crystal	symmetry	case	method	remark	result	experimental value
NaLiY2S4	Cm	-	DFT (r2SCAN)	-	lattice parameter along the a axis 12.98 Å; length of lattice vector b 3.946 Å; lattice constant c 6.807 Å; mass density 3.258 g/cc; ⟨d_NN⟩ 2.678 Å; β (conventional cell) 100.9 deg	-
Sc₂Nb₂AuAg intermetallic	No. 1	P1 order	DFT-PBEsol	-	calculated energy gap 0.00 eV	-
cubic SrTiO₃	-	+1.2% uniaxial strain along [111]	DFT-PBEsol	-	lattice parameter along the a axis 3.904 Å; mass density 5.121 g/cc; ⟨d_NN⟩ 2.111 Å; distance from titanium to the closest atom in its first coordination shell 1.952 Å; maximum distance from Ti to its first-shell neighbors 1.952 Å; mean transverse strain ε_trans -0.287 %	unstrained SrTiO3 (perovskite, Pm-3m): a = 3.905 Å (298 K), density = 5.12 g/cm³ (from unit-cell volume)
VTi₃Si₈ (vanadium titanium silicide)	No. 38	-	PET-MAD-S 1.6 (machine-learned potential)	-	cell volume per atom 13.7 Å³ per atom	-
KLaHf₂Se₆ (potassium lanthanum hafnium selenide)	No. 123	-	DFT (r2SCAN)	-	cell volume per atom 27.8 Å³ per atom	-
Sr₂HfRuO₆ (strontium hafnium ruthenium oxide)	No. 87	+2% biaxial strain in the (001) plane	DFT (r2SCAN)	-	net magnetic moment μ 0.20 μB/atom	-
TaW₄CN₄	No. 187	+3% biaxial strain in the (0001) plane	PET-OMAD-S (machine-learned potential)	-	cell volume per atom 10.6 Å³ per atom	-
NbMoTe₄ (niobium molybdenum telluride)	-	ultrathin sheet	DFT-PBE	-	⟨d_NN⟩ 2.752 Å; separation of the outermost nuclei along the surface normal 3.815 Å; lattice parameter along the a axis 3.591 Å; length of lattice vector b 6.208 Å; ⟨d⟩ from the Nb site to its 6 NNs 2.800 Å	-
InAlPSb	Pmm2	+2.25% uniaxial strain along [100]	GLLB-SC	-	calculated smallest direct gap 1.079 eV	-
BeCd₄Se₂Te₃	No. 8	-	PET-OMAD-S+D3(BJ) (machine-learned potential)	-	cell volume per atom 27.9 Å³ per atom	-
ordered Si₀.₅Ge₀.₅	No. 44	-1% biaxial strain in the (001) plane	SevenNet-0 (machine-learned potential)	-	lowest q = 0 optical phonon frequency ν_opt (minus sign if imaginary) 70.16 cm^-1	-
GaAl3O6	R-3	-3% uniaxial strain along [0001]	DFT-PBEsol	-	cell volume per atom 9.2 Å³ per atom	-
PdPt intermetallic	No. 74	-	DFT (LDA)	-	mass density 17.28 g/cc; ⟨d_NN⟩ 2.736 Å; lattice parameter along the a axis 5.471 Å; length of lattice vector b 7.736 Å; lattice constant c 5.476 Å	-
Hf₂Nb₂N₃ (hafnium niobium nitride)	No. 160	-	DFT-PBEsol	-	near-Fermi-level density of states (DOS, window half-width ≈ 0.2 eV) 0.544 states/eV per atom	-
CuCl	Fm-3m	-	DFT-PBE	-	cell volume per atom 17.1 Å³ per atom	CuCl (P63mc): volume = 21.25 Å³/atom (diffraction)
CsMn₂P₂ (cesium manganese phosphide)	No. 139	+0.8% biaxial strain in the (001) plane	DFT (LDA)	-	net magnetic moment μ 0.72 μB/atom	-
MnFePdNi intermetallic	No. 99	-	SevenNet-0 (machine-learned potential)	-	K_0 92 GPa	-
NbW₂CN₂	No. 187	+2.4% uniaxial strain along [0001], other dimensions held	DFT-PBEsol	-	near-Fermi-level density of states (DOS, window half-width ≈ 0.2 eV) 0.307 states/eV per atom	-
SnSSe	-	ultrathin sheet	DFT-PBEsol	without LO-TO splitting	ω_max(Γ) 326 cm^-1	-
Li2MnCrF7	Imma	-	DFT (r2SCAN)	-	net magnetic moment μ 0.73 μB/atom	-
In₃GaNAs₃	No. 25	-	DFT-PBEsol	-	lowest q = 0 optical phonon frequency ν_opt (minus sign if imaginary) 27.61 cm^-1	-
HfZr₂SnS₈ (hafnium zirconium tin sulfide)	No. 12	-	PET-OMAD-S (machine-learned potential)	-	ΔH_f -1.26 eV atom⁻¹	-
Ga₆TeS₂Se₃	No. 150	-1.2% biaxial strain in the (0001) plane	PBE+D3(BJ)	-	ε_zz (z normal to the (0001) plane) 0.745 %	-
FeAl intermetallic	No. 221	-2% uniaxial strain along [001]	EAM (force field)	-	cell volume per atom 13.4 Å³ per atom	unstrained FeAl (Pm-3m): volume = 12.32 Å³/atom (diffraction)
AuPbO₂ (gold lead oxide)	No. 194	-	DFT-PBEsol	-	near-Fermi-level density of states (DOS, window half-width ≈ 0.2 eV) 0.361 states/eV per atom	-
Zr₄Fe₆AlSb (zirconium iron aluminum antimonide)	No. 164	spins alternating (0001) planes	LAK	doubtful: it includes the strain energy of another functional's geometry	energy relative to the ferromagnetically initialized state -6.88 meV per Fe atom	-
Co₂ZrSi₆ (cobalt zirconium silicide)	No. 164	-	PET-OMat-S (machine-learned potential)	-	lowest q = 0 optical phonon frequency ν_opt (minus sign if imaginary) 112.9 cm^-1	-
WS₂ (tungsten sulfide)	-	ultrathin sheet, +6% uniaxial strain along a shortest lattice vector	DFT-PBE	-	lattice parameter along the a axis 3.392 Å; length of lattice vector b 5.686 Å; ⟨d_NN⟩ 2.444 Å; separation of the outermost nuclei along the surface normal 3.410 Å; distance from tungsten to the closest atom in its first coordination shell 2.421 Å; maximum distance from W to its first-shell neighbors 2.815 Å	-
YAlO₃ (yttrium aluminum oxide)	No. 167	+1.12% shear strain between [0001] and [1-100]	GLLB-SC	-	calculated smallest direct gap 8.479 eV	-
NbNi₉Ga₂ intermetallic	No. 123	+2% biaxial strain in the (001) plane	DFT-PBEsol	-	strain energy per atom 6.004 meV/atom; avg. in-plane stress (+ = tension) 4.341 GPa	-
Pb₃GeSn₂	No. 44	-	DFT (r2SCAN)	-	ΔH_f 0.16 eV atom⁻¹	-
CdHg2Zn2S5	Imm2	+1.5% biaxial strain in the (010) plane, other dimensions held	mBJ	-	electron effective mass m* 0.23 m₀	-